{"compound": "Ca7Sn16TaO32", "space_group": "P1", "method": "r²SCANh", "calculated band gap [eV]": 1.51}
{"compound": "chalcopyrite InGaP2", "space_group": "I-42d", "expt.": "InGaP2 (phase not stated): band gap 1.83 eV (p-type)", "method": "HSE", "calculated band gap [eV]": 1.97}
{"compound": "Tb3Se2", "space_group": "R-3m, no. 166", "system": "(01-15)-oriented surface", "method": "r²SCAN+rVV10", "work function [eV]": 3.06}
{"compound": "K2CrO3", "space_group": "Cmc21", "method": "r²SCAN", "shear modulus [GPa]": 15, "Young's modulus [GPa]": 41}
{"compound": "Ga7Ru(BF4)8", "space_group": "P1, no. 1", "system": "(010)-oriented surface", "method": "r²SCAN", "remark": "may be polar", "surface energy [J/m2]": 0.14}
{"compound": "thortveitite-type Cd2As2O7", "space_group": "C2/m, no. 12", "method": "r²SCAN+rVV10", "electrons' distance to the next band at their edge [eV]": 4.46, "holes' least distance to the next band, among the states near their edge [eV]": 0.35, "hole mass in the lightest direction [mₑ]": 1.02, "hole mass in the heaviest direction [mₑ]": 8.96, "distance from the holes' edge to the other spin's [eV]": 0.00, "holes' distance to the next band at their edge [eV]": 0.53}
{"compound": "L12 Pt3Cu", "space_group": "Pm-3m", "method": "r²SCAN", "net magnetic moment [μB/atom]": 0.00}
{"compound": "Zn3Mo2O9", "space_group": "P21/m, no. 11", "system": "Fe interstitial", "method": "r²SCAN, against HSE06's band edges", "defect's donor level, below the conduction-band bottom [eV]": 0.73, "defect's acceptor level, above the valence-band top [eV]": 4.03, "defect's deepest level, from the nearer band edge [eV]": 1.91}
{"compound": "Bi2InNbO7", "space_group": "Imma, no. 74", "system": "pH: 7", "method": "a Pourbaix diagram (r²SCAN, with tabulated energies of ions and oxides)", "driving force to decompose in water at pH 7 and 1.23 V [eV per atom]": 0.07, "share of its atoms other than O and H that dissolve or leave as gas at pH 7 and 1.23 V [%]": 0.00, "volume of the solids with oxygen that it turns into at pH 7 and 1.23 V, over its own": 1.2}
{"compound": "PbSb2O6-type MnSb2O6", "method": "r²SCAN+U", "bulk modulus [GPa]": 130}
{"compound": "marcasite-type OsTe2", "system": "H interstitial", "method": "r²SCAN, against HSE06's band edges", "formation energy of interstitial H⁺ at the valence-band top [eV]": 0.86}
{"compound": "CrSCl", "space_group": "Pmmn", "method": "r²SCAN+rVV10", "volume [Å³/atom]": 19.9}
{"compound": "defect chalcopyrite CdAl2Te4", "method": "HSE06+D3", "calculated band gap [eV]": 2.46}
{"compound": "Nd3Cu4Ge4", "space_group": "Immm, no. 71", "system": "(121)-oriented surface", "method": "GGA-PBEsol", "surface energy [J/m2]": 1.27}
{"compound": "scheelite-type CaMoO4", "system": "spin-restricted", "expt.": "CaMoO4 (I41/a): formation enthalpy -1541.4 kJ/mol (single crystal, 298 K)", "method": "r²SCAN", "formation energy [eV/atom]": -2.75}
{"compound": "Mg(CH5N3)6(BH4)2", "space_group": "R-3, no. 148", "method": "r²SCAN+rVV10", "depth of the self-trapped hole's level [eV]": 2.06, "hole self-trapping energy [eV]": 0.764}